Simulation summary

| compound | space group | system | theory | remark | result | experimental value |
|---|---|---|---|---|---|---|
| Cs$_2$ScI$_5$ | P4/mmm | uniaxial strain ε = +0.75% along [001] | MS-PBEl | - | cell volume per atom 56.6 Å³/atom | - |
| Y$_5$AgSe$_8$ | I-4 | - | DFT (PBEsol) | - | photon energy at which the absorption coefficient reaches 10 μm⁻¹ 1.990 eV; reflectance R at λ = 589 nm 39.61 %; n at 589 nm 4.297; absorption index k at 589 nm 0.635; n at 193 nm 1.777; absorption index k at 193 nm 2.253 | - |
| In$_2$TeS | Ima2 | -1.2% equibiaxial strain in (001) | HSE06 hybrid DFT | - | calculated E$_g$^dir 0.306 eV | - |
| GaAl$_4$PAs$_4$ | R3m | - | DFT-LDA | - | cell volume per atom 22.1 Å³/atom | - |
| zinc-blende magnesium telluride | - | (110) in-plane biaxial strain of +1%, no out-of-plane cell relaxation | MS2 | - | calculated energy gap 3.05 eV | unstrained MgTe (F-43m): band gap = 3.5 eV (quoted in the Experimental column of Table 1) |
| ZrNbFe$_3$Co | R3m | - | r2SCAN meta-GGA | doubtful | D(E) averaged from about 0.4 eV below to about 0.4 eV above E$_F$ 0.831 states/eV per atom; largest atomic spin magnetic moment 2.229 μB | - |
| Ta3Pd2PtIn3 | P-62m | - | MACE-MPA-0 (machine-learned potential) | - | bulk elastic modulus 159 GPa | - |
| C4H10N2S4 | P21/c | - | r2SCAN+D3(BJ) | - | cell volume per atom 12.2 Å³/atom | - |
| MgGeTe$_2$ | P4/mmm | - | PET-OMAD-S (machine-learned potential) | - | elastic modulus C$_{44}$ 23.57 GPa; VRH Poisson's ratio 0.240; polycrystalline longitudinal sound velocity 4.082 km/s; polycrystalline shear wave velocity 2.389 km/s; Debye temperature from elastic constants 267.8 K | - |
| AgGa$_6$Sn | P4/mmm | - | r2SCAN meta-GGA | - | D(E) averaged from about 0.2 eV below to about 0.2 eV above E$_F$ 0.372 states/eV per atom | - |
| Ge6S3Se2Te | Cm | +1.2% biaxial strain in the (001) plane | DFT (PBEsol) | - | lattice parameter along the a axis 12.98 Å; lattice parameter b 3.936 Å; c lattice constant 11.20 Å; mass per unit volume 5.190 g cm⁻³; mean NN distance 2.578 Å; min. S–1NN distance 2.463 Å | - |
| Ta6Pd7 | R-3m | - | HSE06 hybrid DFT | - | D(E) averaged from about 0.4 eV below to about 0.4 eV above E$_F$ 0.742 states/eV per atom | - |
| Hf$_5$Te$_4$ | I4/m | -0.5% equibiaxial strain in (001) | BLYP | - | calculated energy gap 0.00 eV | - |
| UBi$_2$O$_6$ | P-3m1 | (0001) in-plane biaxial strain of +1.5%, no out-of-plane cell relaxation | HSE06 hybrid DFT | - | calculated E$_g$^dir 3.234 eV | - |
| Mo$_3$Cr$_2$ | P4/mmm | - | r2SCAN meta-GGA | - | D(E) averaged from about 0.2 eV below to about 0.2 eV above E$_F$ 0.559 states/eV per atom | - |
| 2H-tungsten diselenide | - | +1.12% [1-100]/[11-20] shear strain | rev-vdW-DF2 | - | hole effective mass m$_h$* harmonically averaged over directions 0.897 m₀; 50th-percentile optical transition energy 4.001 eV; ΔE vs. the undeformed cell 0.618 meV/atom; shear stress τ 0.859 GPa | WSe2 (2H (Bernal-stacked) bilayer, P63/mmc): hole mass = 0.38 m_e (few layers, 2 layers, scanning SET compressibility) |
| SeO2 | Pmc21 | +2% biaxial strain in the (010) plane, other dimensions held | GAM | - | photon energy at which the absorption coefficient reaches 10 μm⁻¹ 4.140 eV; reflectance R at λ = 589 nm 13.17 %; n at 589 nm 2.139; absorption index k at 589 nm 0.000; n at 193 nm 1.790; absorption index k at 193 nm 1.192 | unstrained SeO2 (P42/mbc): refractive index = 1.76 (at 589 nm) |
| ZrIr2Si2 | I4/mmm | - | r2SCAN meta-GGA | - | E$_f$ -1.01 eV/atom | - |
| CH3F2NOS | P-1 | +2% biaxial strain in the (100) plane | r2SCAN+D4 | - | cell volume per atom 11.4 Å³/atom | - |
| Ga$_5$NP$_4$ | Imm2 | - | GFN1-xTB (tight binding) | - | bulk elastic modulus 70 GPa | - |
| Fe2Mg2OTe3 | P-4m2 | spins 90° spiral | DFT (PBEsol) | - | largest atomic spin magnetic moment 2.768 μB; total energy with respect to the ferromagnetically initialised state -94.18 meV per Fe atom | - |
| BaTaP$_2$ | R-3m | - | PET-MAD-S 1.6 (machine-learned potential) | - | lowest Γ-point phonon frequency excluding acoustic modes (imaginary reported as negative) 85.08 cm^-1 | - |
| Fe2Si8As3P5 | P1 | P1 order with 53% unlike pairs | HSE06 hybrid DFT | - | calculated energy gap 1.81 eV | - |
| SrNbNO$_2$ | Ima2 | external pressure of 15 GPa | r2SCAN meta-GGA | - | cell volume per atom 12.4 Å³/atom | - |
| X2-Y2SiO5 | C2/c | +1.5% biaxial strain in the (010) plane | DFT (PBEsol) | - | CBM effective mass 0.54 m₀ | - |
| YSc$_2$Hf$_3$N$_6$ | C2/m | - | PET-OMAD-S (machine-learned potential) | without LO-TO splitting | highest-frequency Γ mode without LO–TO splitting 598 cm^-1 | - |
| RbLuTe$_2$ | P6$_3$/mmc | - | r2SCAN+SOC | - | hole effective mass m$_h$* harmonically averaged over directions 0.351 m₀ | - |
| CoAl2Ge2 | C2/m | - | DFT-LDA | - | calculated energy gap 0.00 eV | - |
| RuNiCu | Imm2 | external pressure of 2.5 GPa | r2SCAN meta-GGA | - | cell volume per atom 11.8 Å³/atom | - |
| Rb$_2$Na$_2$Pb$_4$SbAs$_3$ | Cm | - | HSE06 hybrid DFT | - | CBM effective mass 0.24 m₀ | - |
| PtCd2Ag2 | Cm | - | HSE06 hybrid DFT | - | calculated energy gap 0.00 eV | - |
| Mo6SnPb | P4/mmm | - | PET-MAD-S 1.6 (machine-learned potential) | without LO-TO splitting | highest-frequency Γ mode without LO–TO splitting 242 cm^-1 | - |